{"compound": "Ga3AlAs4", "space_group": "I-42m", "method": "SCAN", "calculated minimum vertical band gap [eV]": 1.101, "measured": "Ga0.75Al0.25As (alloy, F-43m): band gap = 1.81 eV (film, 300 K, direct, reflectivity)"}
{"compound": "BaSrMg4", "space_group": "P63mc", "method": "PET-OMat-S (machine-learned potential)", "G_H [GPa]": 8.43, "Hill-averaged Young's modulus [GPa]": 22.51, "C11 [GPa]": 34.69, "C12 [GPa]": 20.08, "C13 [GPa]": 13.68, "C33 [GPa]": 39.73}
{"compound": "Ga3Fe3N4Cl4", "space_group": "Imm2", "system": "+0.8% biaxial strain in the (001) plane", "method": "MACE-MPA-0 (machine-learned potential)", "strain energy [meV per atom]": 0.757, "mean in-plane stress (negative in compression) [GPa]": 0.980}
{"compound": "In4Au", "space_group": "I4/mmm", "method": "SevenNet-l3i5 (machine-learned potential)", "remark": "without LO-TO splitting", "highest Γ-point phonon frequency [cm^-1]": 92}
{"compound": "AuNiMn2Sb2", "space_group": "R3m", "system": "+1% biaxial strain in the (0001) plane, other dimensions held", "method": "DFT (PBE)", "magnetization M [μB/atom]": 1.5}
{"compound": "Sn3HfO8", "space_group": "Cmmm", "method": "HSE06 hybrid DFT", "calculated minimum vertical band gap [eV]": 3.661}
{"compound": "Cr2IBr5", "system": "2D form", "method": "DFT (PBEsol)", "remark": "doubtful", "E_vac − E_CBM [eV]": 4.6}
{"compound": "rock salt cerium monosulfide", "system": "on the lattice of LaS", "method": "DFT (PBEsol)", "remark": "doubtful", "mean density of states in a window of roughly ±0.2 eV centred on E_F [states/eV per atom]": 3.145, "spin polarization ratio near the Fermi energy [%]": 63.31}
{"compound": "Pb5STe4", "space_group": "I4/mmm", "method": "DFT (PBE)", "calculated electronic band gap [eV]": 0.5}
{"compound": "thallium gallium telluride (TlGaTe2)", "space_group": "P4/mmm", "method": "DFT-LDA", "calculated electronic band gap [eV]": 0.0, "measured": "TlGaTe2 (I4/mcm): band gap = 0.84 eV (thermal gap from electrical transport)"}
{"compound": "Al5PAs4", "space_group": "R3m", "system": "+1% biaxial strain in the (0001) plane, other dimensions held", "method": "revTPSS", "electron band mass [m0]": 0.32}
{"compound": "SnSc2BaO6", "space_group": "R32", "system": "at 16 GPa", "method": "DFT (PBEsol)", "calculated minimum vertical band gap [eV]": 1.304}
{"compound": "RhZr", "space_group": "Pm-3m", "method": "optB88-vdW", "K_0 [GPa]": 170}
{"compound": "ReSnS2Te2", "space_group": "P-6m2", "method": "DFT (PBE)", "remark": "doubtful: it includes the strain energy of another functional's geometry", "heat of formation [eV atom⁻¹]": 0.1}
{"compound": "ThCr2Si2-type Ir2LuSi2", "method": "DFT (PBEsol)", "calculated electronic band gap [eV]": 0.0}
{"compound": "3R-molybdenum ditelluride", "space_group": "R3m", "method": "RPBE", "calculated electronic band gap [eV]": 0.8, "measured": "MoTe2 (P63/mmc): band gap = 1.0 eV (single crystal, resistivity versus temperature)"}
{"compound": "BaTiO3", "space_group": "Amm2", "system": "-1.6% biaxial strain in the (001) plane", "method": "PET-MAD-S 1.6+D3(BJ) (machine-learned potential)", "strain energy [meV per atom]": 7.328, "mean in-plane stress (negative in compression) [GPa]": -5.904}
{"compound": "kieserite-type MgH2SeO5", "method": "SevenNet-l3i5 (machine-learned potential)", "remark": "without LO-TO splitting", "highest Γ-point phonon frequency [cm^-1]": 3128}
{"compound": "CaMnSb2", "space_group": "P4/nmm", "method": "DFT (PBE)", "volume per atom [A^3/atom]": 25}
{"compound": "CuSbPCl", "space_group": "P3m1", "system": "-2.25% biaxial strain in the (0001) plane, other dimensions held", "method": "PBE+D3(BJ)", "remark": "doubtful", "mean in-plane stress (negative in compression) [GPa]": -3.211}
{"compound": "C7Sn", "space_group": "P3m1", "method": "PET-OMat-S (machine-learned potential)", "heat of formation [eV atom⁻¹]": 0.9}
{"compound": "CuPt-ordered Ga2AsSb", "space_group": "R3m", "system": "-1.5% uniaxial strain along [0001], other dimensions held", "method": "DFT (PBE)", "calculated electronic band gap [eV]": 0.0, "measured": "unstrained GaAs0.5Sb0.5 (alloy, F-43m): band gap = 0.81 eV"}
{"compound": "AlInO3", "space_group": "R32", "system": "+0.75% uniaxial strain along [1-100]", "method": "PET-MAD-S 1.6 (machine-learned potential)", "strain energy [meV per atom]": 0.496, "axial stress under uniaxial loading (tensile positive) [GPa]": 2.026}
{"compound": "CdGeSb2Te5", "space_group": "P3m1", "method": "HSE06 hybrid DFT", "remark": "doubtful: the step to a band edge, which was taken from another method's bands, may not hold here", "calculated electronic band gap [eV]": 0.4}